monoclinic niobium manganese phosphide (NbMn2P12) [C2/c, monoclinic] by DFT-r2SCAN => bulk modulus 140 GPa
orthorhombic barium gadolinium cadmium sulfide (Ba4Gd2Cd3S10) [Cmc21, orthorhombic] by r²SCAN+rVV10 => bulk modulus 52 GPa
hexagonal Zr-Co-Rh-Ga compound Zr3Co2RhGa3 [P-62m, hexagonal] by DFT-r2SCAN => bulk modulus 149 GPa
tetragonal CuIn2AsTe2 [I-4m2, tetragonal] by r²SCAN+rVV10 => bulk modulus 55 GPa
Y3Ni13B2 [P6/mmm] by DFT-r2SCAN => bulk modulus 170 GPa
Mg3VO4 [Pm-3m] by r²SCAN+U => bulk modulus 172 GPa
rhombohedral Ca-Ni-Pd compound Ca2NiPd3 [R-3m, rhombohedral] by DFT-r2SCAN => bulk modulus 103 GPa
tetragonal AgGaGeSe4 [I-4, tetragonal] by r²SCAN+rVV10 => bulk modulus 37 GPa
tetragonal barium copper indium germanide (Ba2Cu3InGe4) [P-4m2, tetragonal] by DFT-r2SCAN => bulk modulus 66 GPa
Zr12ZnIn3 [P4/mmm] by DFT-r2SCAN => bulk modulus 99 GPa
orthorhombic cerium rhodium arsenide (CeRhAs) [Pnma, orthorhombic] by DFT-r2SCAN => bulk modulus 105 GPa [experiment: bulk modulus = 70 GPa (250 K, synchrotron powder XRD in a diamond anvil cell to 2.5 GPa)]
tetragonal Ni-Rh-Zn compound NiRh2Zn [I-4m2, tetragonal] by DFT-r2SCAN => bulk modulus 221 GPa
orthorhombic Sc-Rh-Ag-Au compound ScRhAgAu [Pmmm, orthorhombic] by DFT-r2SCAN => bulk modulus 150 GPa
orthorhombic rubidium copper iodide (RbCu2I3) [Cmcm, orthorhombic] by r²SCAN+rVV10 => bulk modulus 18 GPa
Ni2GaSi3 [C2221] by DFT-r2SCAN => bulk modulus 164 GPa
triclinic C20H24N2O10 [P-1, triclinic] by r²SCAN+rVV10 => bulk modulus 25 GPa